Computed values

* MoSe₂ [C2/m]: HSE06 calculated band gap 0.00 eV; vs experimental value: MoSe2 (P63/mmc): band gap 1.1 eV (n-type)
* NaSnAs [Pca2₁]: HSE06 calculated band gap 0.92 eV; vs experimental value: NaSnAs (P63mc): band gap 0.65 eV (powder, diffuse reflectance)
* Hg3(SeO4)(TeO3)2 [P21]: G0W0 with spin-orbit coupling calculated band gap 3.90 eV
* KNaBe2F6 [C2/c]: HSE06 calculated band gap 9.79 eV
* ZnVO₂(PO₄) [P1]: TASK calculated band gap 3.64 eV
* Sr₂YVO₆ [P2₁/c]: r2SCAN calculated band gap 2.00 eV
* BaGaSbO [Pmc2₁]: HSE06 calculated band gap 1.62 eV
* NaB₂F₇ [P2₁]: r²SCAN+rVV10 calculated band gap 9.11 eV
* K₂HfF₆ [P3̄]: HSE06 calculated band gap 9.55 eV
* KNaNiP [P2₁/m]: r²SCAN+rVV10 calculated band gap 0.00 eV
* Cs₂TiW₃O₁₂ [R3̄m]: HSE06 calculated band gap 3.93 eV; vs experimental value: CsTi0.5W1.5O6 (alloy, Fd-3m): band gap 3.5 eV (diffuse reflectance)
* PbBi₂OS₃ [P4/nmm]: HSE06 calculated band gap 0.37 eV
* anti-Ruddlesden–Popper Ba4As2O [I4/mmm]: r2SCAN calculated band gap 0.99 eV
* Sr₂OI₂ [Ibam]: G0W0 with spin-orbit coupling calculated band gap 5.14 eV
* LiSi₂N₃ [Cmc2₁]: GW (G0W0 from r²SCAN) calculated band gap 7.43 eV; vs experimental value: band gap 6.4 eV (powder)
* TlGa(BO₃)₂ [R3̄]: r2SCAN calculated band gap 2.49 eV
* ordered Hg₀.₅Zn₀.₅I₂ [Pban]: vdW-DF-cx calculated band gap 1.38 eV
* double perovskite Cs₂KInF₆: HSE06 calculated band gap 7.82 eV
* AcGe [Cmcm]: r2SCAN calculated band gap 0.00 eV
* GeSbAs [Pnma]: HSE06 calculated band gap 0.45 eV
* La₂MgGeO₆ [Fm3̄m]: HSE06 calculated band gap 4.72 eV
* O3-type NaCrS₂: HSE06 calculated band gap 2.35 eV
* SrAu₂Ge₂ [P4/nmm]: r2SCAN calculated band gap 0.00 eV
* Ba₂LaGaO₅ [Ama2]: r2SCAN calculated band gap 4.26 eV